First-principles data

Ti3NbN4 in R-3m, +4.5% biaxial strain in the (0001) plane by PET-OMat-S (machine-learned potential) → average volume per atom 10.4 Å^3/atom
rhombohedral WSTe in R3m by PBE → computed minimum vertical band gap 1.654 eV
rhombohedral Al₂GaB₂N₅ in R3m, R3m order with 12% unlike pairs by r2SCAN → total energy minus that of the R3m configuration in which 25% of pairs are unlike -4.369 meV/atom
orthorhombic TaTiC₂ in Pmmn by MACE-MPA-0 (machine-learned potential) (remark: without LO-TO splitting) → top zone-centre optical mode 679 cm-1
SrCaF4 in P4/mmm by HSE06 → computed minimum vertical band gap 9.146 eV
trigonal GaAl₃N₄ in P3m1 by PBE → CBM effective mass 0.28 m₀
orthorhombic Ba₃P₄ in Fdd2 by r2SCAN → CBM effective mass 0.75 m₀
hexagonal AlCrNbC in P6₃mc by PBE → DOS near EF (about ±0.2 eV) 0.540 states/eV per atom
trigonal Al₂GaN₃ in P3m1, +3% biaxial strain in the (0001) plane by PBE+D3(BJ) → elastic strain energy 26.26 meV/atom, avg. in-plane stress (+ = tension) 12.58 GPa
rhombohedral PbAgAuCo in R-3m, at 5 GPa by PBE → unit-cell edge length a 4.620 angstrom, c lattice constant 22.80 angstrom, volumetric mass density 13.50 g/cc, average nearest-neighbor distance 2.765 angstrom, ⟨d⟩ from the Co site to its 8 NNs 2.797 angstrom
tetragonal Zr₂SrBaO₆ in P4/mmm by MACE-MPA-0 (machine-learned potential) → average volume per atom 15.1 Å^3/atom
monoclinic Sb₄S₃Se₃ in P2/m by PBE+D3(BJ) → average volume per atom 25.7 Å^3/atom
trigonal W₂Ta₂Se₅Te₃ in P3m1, -2.25% biaxial strain in the (0001) plane, other dimensions held by PBE+D3(BJ) → elastic strain energy 9.780 meV/atom, avg. in-plane stress (+ = tension) -3.598 GPa
rhombohedral NbTi₄Zr₂N₇ in R-3m by PET-OMAD-S (machine-learned potential) → average volume per atom 10.2 Å^3/atom
tetragonal W₂Ta in I4/mmm by r2SCAN (remark: doubtful: it includes the strain energy of another functional's geometry) → formation enthalpy -0.11 eV per atom
cubic dipotassium telluride in Fm-3m, +0.5% biaxial strain in the (110) plane by LDA → elastic strain energy 0.181 meV/atom, avg. in-plane stress (+ = tension) 0.136 GPa
trigonal Al₂AsSb in P3m1 by PET-OMat-S (machine-learned potential) → average volume per atom 26.8 Å^3/atom
trigonal Hg₂MgSTe₂ in P3m1 by MACE-MPA-0 (machine-learned potential) → formation enthalpy -0.42 eV per atom
cubic K2SnCl6 in Fm-3m, +1.5% biaxial strain in the (001) plane by PBE (remark: without LO-TO splitting) → top zone-centre optical mode 295 cm-1; vs measured: unstrained K2SnCl6 (Fm-3m): highest zone-centre phonon = 322 cm⁻¹ (powder, Raman spectroscopy)
Sc₄S₃Se₃, 2D slab by PBEsol → ionization energy 6.58 eV
monoclinic Sn₃Ge in C2/c, -3.6% biaxial strain in the (001) plane, other dimensions held by PBEsol → average nearest-neighbor distance 2.806 angstrom, shortest Ge nearest-neighbour distance 2.645 angstrom, d_max from Ge to its first coordination shell 3.013 angstrom
monoclinic ZnMgSe₂ in Cm by LDA → computed bandgap 1.64 eV
orthorhombic Pb₃Se₂Te in Immm by PBE (remark: doubtful) → CBM effective mass 0.14 m₀
CsInHf2O6 in P4/mmm by SevenNet-l3i5 (machine-learned potential) → average volume per atom 14.3 Å^3/atom
orthorhombic MoW₃Se₆Te₂ in Pmm2 by PBE+D3(BJ) → unit-cell edge length a 3.337 angstrom, lattice constant b 13.09 angstrom, c lattice constant 5.769 angstrom, volumetric mass density 9.072 g/cc, average nearest-neighbor distance 2.565 angstrom
monoclinic RhMnSm₂O₆ in P2₁/c by r2SCAN (remark: 4f levels left out) → computed band gap on the k-point mesh, which may exceed the true gap (0 if below 0.1 eV) 0.40 eV
rhombohedral Ga₂PSb in R3m, -3% biaxial strain in the (0001) plane by r2SCAN → unit-cell edge length a 3.974 angstrom, c lattice constant 20.42 angstrom, volumetric mass density 5.210 g/cc, average nearest-neighbor distance 2.410 angstrom, shortest Ga nearest-neighbour distance 2.347 angstrom, d_max from Ga to its first coordination shell 2.645 angstrom
cubic Al₄PN₃ in P-43m by PBE → average volume per atom 12.8 Å^3/atom
orthorhombic GaSc₄YN₆ in Cmmm by r2SCAN → d_max from Ga to its first coordination shell 2.281 angstrom
NaBH4 in P42/nmc, started as P-421c by PBEsol → E − E(P42/nmc) 0.000 meV/atom
hexagonal MoLu₂N₂O₂ in P-6m2, at 2.5 GPa by HSE06 → maximum local spin moment 0.799 Bohr magnetons
tetragonal CuNa₂KO₂ in I4mm by GW (G0W0 from PBE) → computed minimum vertical band gap 3.733 eV